## triclinic C28H14Cl2N4 (space group P-1), +0.75% biaxial strain in the (001) plane
rVV10 results
volume: 10.7 Å³ per atom
measured: unstrained C28H14Cl2N4 (P-1): volume 11.19 Å³/atom (274 K, diffraction)

## orthorhombic Ag3BiSe4 (space group Fmm2)
r²SCAN results
lattice constant a: 8.622 Å
lattice constant b: 8.635 Å
lattice constant c: 12.16 Å
density: 6.226 g/cm³
mean distance to the nearest neighbour: 2.625 Å

## tetragonal Mn4Nb5Ru (space group P4/mmm), +3% biaxial strain in the (001) plane
PET-OMat-S (machine-learned potential) results
volume: 15.4 Å³ per atom

## hexagonal C2CdSiTi4 (space group P-6m2)
r²SCAN results
bulk modulus: 145 GPa